First-principles data

AlIn$_2$Sb$_3$(100) surface (I$\bar{4}$m2), 4.5 Å film / DFT-PBEsol / electron affinity 3.84 eV
FeCu (R$\bar{3}$m) / DFT-PBE / net magnetic moment 1.26 μB/atom; vs observed: FeCu (alloy, Fm-3m): saturation moment per atom = 1.162 μB (0 K, saturation magnetization)
In$_5$Ag$_2$(100) surface (C2/m), 5.0 Å film / DFT-r2SCAN / work function 4.12 eV
SnZrBa$_2$O$_6$ (P4/mmm), In substitutional on Zr, 1 in 4 / DFT-PBE (remark: doubtful) / net spin moment of the cell 0.472 μB / largest spin moment on one atom 0.025 μB
In$_2$Mg, (010) film, about 9 Å thick ({001} on the underlying tetragonal axes), with Cd for the outermost In / DFT-r2SCAN / density of states within about 0.2 eV of the Fermi level 0.565 states/eV per atom
Ta$_2$ZrC$_3$ (P$\bar{3}$m1) / SCAN / calculated band gap 0.00 eV
rocksalt barium sulphide(110) surface, 11.4 Å film / PBE+D3(BJ) / calculated smallest direct gap 1.608 eV; vs observed: bulk BaS (NaCl type, Fm-3m): smallest direct gap = 3.94 eV (single crystal, 2 K, direct gap at X point)
Nb$_2$Ta$_2$CN$_3$ (C2/m) / DFT-r2SCAN / density of states within about 0.2 eV of the Fermi level 0.298 states/eV per atom
ordered In$_{0.5}$Ga$_{0.5}$Se (R3m), neutral In monovacancy, 28-atom cell, from the pure elements / PBE+D3(BJ) / formation energy 2.98 eV
BIn3Sb2As2 (Amm2) / PET-OMAD-S (machine-learned potential) / shear modulus (Hill average) 22.05 GPa / Young's modulus (Hill average) 58.19 GPa / highest zone-centre vibration of the computed cell 468.2 cm⁻¹ / Poisson's ratio (Hill average) 0.319 / Vickers hardness (empirical estimate) 3.330 GPa / longitudinal speed of sound in a polycrystal 3.785 km/s
Mo$_2$WS$_6$ (Cm), sheet, 1 layer / PBE+D3(BJ) / cleavage energy 0.53 J/m2
AgYTe$_2$ (P$\bar{4}$2$_1$m) / DFT-PBEsol / volume 28.2 Å³/atom
MoWS$_2$Se$_2$ (Cm), sheet, 2 layers / PBE+D3(BJ) (remark: doubtful) / electron affinity 3.64 eV
B2NP (R3m), (11-20) surface, 8.6 Å film / DFT-r2SCAN / ionization energy 5.01 eV
rocksalt magnesium telluride(110) surface, 12.5 Å film / DFT-r2SCAN / calculated smallest direct gap 1.064 eV; vs observed: bulk MgTe (F-43m): band gap = 3.67 eV (2 K)
NiSi2, (111) film, about 12 Å thick, with Ti for the outermost Si / revPBE / largest spin moment on one atom 0.282 μB